DFT results

A 2D form of MoS4W was studied in r²SCAN, where its computed E_g^dir equals 1.834 eV. Within HSE06@PBE, 4H-zinc selenide is found to have a computed E_g^dir of 2.150 eV. In experiments on ZnSe (F-43m), the band gap is 2.7 eV (bulk). Within HSE06+D3(BJ)-ATM, pyrochlore Hg2Nb2O7 (+1% biaxial strain in the (001) plane, other dimensions held) is found to have a computed E_g^dir of 2.544 eV. wurtzite zinc telluride in P6_3mc was studied in HSE06@PBE, where its computed E_g^dir equals 2.115 eV. Experimentally, ZnTe (P63mc) has a band gap of 2.3 eV (nanostructure, micro-photoluminescence of single nanowires at room temperature). SnGeO2 in Pnma was studied in rev-vdW-DF2, where its computed E_g^dir equals 2.357 eV. Within HSE06@PBE, BaO6PbZr2 in I-42m is found to have a computed E_g^dir of 4.764 eV. Al2Ba3O8Ti in Cm (-0.5% biaxial strain in the (001) plane) was studied in WC, where its computed E_g^dir equals 2.300 eV. SrCaSn2O6 in P4/mmm was studied in HSE06@PBE, where its computed E_g^dir equals 3.768 eV.